Simulation summary

aluminum sulfide (Al<sub>2</sub>S<sub>3</sub>) in Cc, No. 9
functional: PBE+D3(BJ)
V/N: 21 Å3/atom

copper (Cu), under uniaxial strain of +2.4% in the [111] direction
functional: PBE
V/N: 12 Å3/atom
experiment: unstrained Cu (Fm-3m): volume = 11.60 Å³/atom (diffraction)

TaVNb2O10 in P1, -3% biaxial strain in the (010) plane
functional: MACE-MPA-0 (machine-learned potential)
V/N: 14 Å3/atom

hcp Pt in P63/mmc
functional: optB86b-vdW
V/N: 15 Å3/atom
experiment: Pt (Fm-3m): volume = 15.09 Å³/atom (diffraction)

V<sub>2</sub>Se<sub>5</sub> in I4/mmm, No. 139
functional: PET-OMAD-S (machine-learned potential)
V/N: 33 Å3/atom

ordered SrZr<sub>0.5</sub>Ti<sub>0.5</sub>O<sub>3</sub> in Fm-3m, No. 225, under uniaxial strain of +2% in the [111] direction
functional: rigid-ion Morse (force field)
V/N: 13 Å3/atom

ordered GeS<sub>0.5</sub>Se<sub>0.25</sub>Te<sub>0.25</sub> in Pm, No. 6, under biaxial strain of +1% in the (001) plane
functional: LDA
V/N: 22 Å3/atom

ordered In<sub>0.5</sub>Ga<sub>0.5</sub>S<sub>0.5</sub>Se<sub>0.5</sub> in P-6m2, No. 187, under uniaxial strain of -3% in the [1-100] direction
functional: PBE+D3(BJ)
V/N: 25 Å3/atom

Tl<sub>3</sub>Cr<sub>2</sub>SbO<sub>6</sub> in C2/m, No. 12
functional: PBE+U
V/N: 16 Å3/atom

HfTaTiVSi₈ in Cm, uniaxial strain ε = +1% along [010]
functional: MACE-MPA-0 (machine-learned potential)
V/N: 15 Å3/atom

Ti<sub>2</sub>CN in R-3m, No. 166, under biaxial strain of +3% in the (0001) plane
functional: GFN1-xTB (tight binding)
V/N: 10 Å3/atom

PtCu in Pm-3m, No. 221
functional: LDA
V/N: 13 Å3/atom